DFT results

Compound & Symmetry & Case & Method & Remark & Result & experimental value \\
\hline
moncheite (PtTe$_2$) & - & (11$\bar{2}$0) surface plane, thickness t = 6.1 Å & DFT (PBE) & - & work function 4.50 eV & PtTe2 (1T, P-3m1): work function = 4.65 eV (single crystal, (001) face, ultraviolet photoelectron spectroscopy) \\
β-GaS & P63/mmc & neutral Li interstitial, 32-atom cell & PBE+rVV10L & - & calculated widest band gap in the vicinity of the Fermi level 1.404 eV; calculated HOMO-LUMO gap 0.000 eV & undoped GaS (2H beta layered hexagonal, P63/mmc): band gap = 2.58 eV (300 K, optical absorption) \\
SrSi$_2$ & Pnma, no. 62 & neutral missing Sr atom (9-fold site), supercell of 24 atoms & DFT (PBEsol) & doubtful: the moment doesn't fit the electron count, so bands are partly filled on this k-mesh & net spin magnetic moment per cell 0.697 Bohr magnetons; maximum atom-resolved spin moment 0.047 Bohr magnetons & - \\
ordered Si$_{0.5}$Ge$_{0.5}$ & Iba2, no. 45 & - & revPBE & doubtful: it includes the strain energy of another functional's geometry & ΔH$_f$ 0.21 eV atom⁻¹ & - \\
(010)-oriented AlNbO$_4$ surface & Pbcn, no. 60 & thickness t = 11.3 Å & DFT (PBEsol) & - & surface formation energy 1.15 J m-2 & - \\
(100)-oriented BaZnAsF surface & P4/nmm, no. 129 & thickness t = 8.4 Å & HSE06@PBE & - & calculated minimum vertical band gap 1.699 eV & - \\
Hf3AlC & Cmcm & - & PET-MAD-S 1.6 (machine-learned potential) & - & V/N 17.2 Å³/atom & - \\
(110)-oriented beta-SbO$_2$ surface & C2/c, no. 15 & thickness t = 7.9 Å & PBE+D3(BJ) & doubtful: it includes the strain energy of another functional's geometry & surface formation energy 1.32 J m-2 & - \\
Ca3Al2Ge2 & Immm & neutral Ca vacancy (12-fold site), 35-atom cell & DFT (PBE) & - & average outward displacement of the defect's nearest neighbors -0.010 Å; largest displacement of a host atom 0.104 Å & - \\
LaNiBN & P4/nmm & (001) surface, 7.5 Å film & DFT (PBEsol) & - & work function 2.21 eV & - \\
zircon-type LuPO$_4$ & - & neutral native O interstitial, supercell of 36 atoms & DFT (PBEsol) & - & calculated widest band gap in the vicinity of the Fermi level 4.260 eV; calculated HOMO-LUMO gap 4.260 eV & undoped LuPO4 (I41/amd): band gap = 8.27 eV (approximate value) \\
Zr3TiO8 & I-42m & neutral O vacancy (4-fold site), 24-atom cell, from the pure elements & DFT (PBEsol) & - & formation energy E$_f$ 5.68 eV & - \\
SnGe$_3$SSe$_3$ & Pm, no. 6 & Ga-on-Ge substitution (next to 1 S and 2 Se), substituted fraction x = 1/12 & rVV10 & doubtful & net spin magnetic moment per cell 0.105 Bohr magnetons; maximum atom-resolved spin moment 0.019 Bohr magnetons & - \\
(11$\bar{2}$0)-oriented Ge$_2$SiC surface & R3m, no. 160 & thickness t = 7.1 Å & DFT (PBEsol) & - & mean density of states in a window of roughly ±0.2 eV centred on E$_F$ 0.233 states/eV per atom & - \\
BiSbS3 & P21/m & sheet, 2 layers & SevenNet-0+D3(BJ) (machine-learned potential) & - & cleaving energy 0.38 J m-2 & - \\
ordered SrTe$_{0.75}$S$_{0.25}$ & Pm$\bar{3}$m, no. 221 & - & HSEsol & - & calculated widest band gap in the vicinity of the Fermi level 2.585 eV; calculated HOMO-LUMO gap 2.585 eV & - \\
Mg$_3$Cu$_2$Ag$_3$ & C222, no. 21 & - & PET-OMAD-S (machine-learned potential) & - & bulk modulus K 82 GPa & - \\
ordered Sn$_{0.5}$Ge$_{0.5}$Se & P2$_1$/m, no. 11 & two-dimensional structure, 3-layer & rev-vdW-DF2 & doubtful & electron affinity (EA) 3.73 eV & - \\
Sn$_2$SO & - & two-dimensional structure & hybrid DFT (HSE06) & doubtful & IP 5.55 eV & - \\
CsRbH$_4$P$_2$O$_8$ & Pm, no. 6 & - & hybrid DFT (HSE06) & - & calculated band-gap energy 6.72 eV & - \\
(110)-oriented WNi surface & P4/mmm, no. 123 & thickness t = 9.3 Å & AM05 & - & mean density of states in a window of roughly ±0.2 eV centred on E$_F$ 0.936 states/eV per atom & - \\
(11$\bar{2}$0)-oriented Cd$_2$HgSeTe$_2$ surface & P3m1, no. 156 & thickness t = 9.0 Å & PBEsol+D3 & - & electron affinity (EA) 4.20 eV & - \\
(010)-oriented IrPtGeSi surface & Pmc2$_1$, no. 26 & thickness t = 18.2 Å & DFT (PBE) & - & mean density of states in a window of roughly ±0.2 eV centred on E$_F$ 0.187 states/eV per atom & - \\
WMoS$_2$Te$_2$ & P3m1, no. 156 & neutral Li interstitial, supercell of 24 atoms & DFT-LDA & - & calculated widest band gap in the vicinity of the Fermi level 0.298 eV; calculated HOMO-LUMO gap 0.000 eV & - \\